Computed values

formula & space group & method & result & experimental value \\
\hline
Sr$_2$PI & R-3m & HSE & calculated smallest direct gap 2.38 eV & - \\
vacancy-ordered double perovskite Rb2TiCl6 & Fm-3m & r2SCAN+rVV10 & cell volume per atom 26.5 Å3/atom & volume = 27.13 Å³/atom (diffraction) \\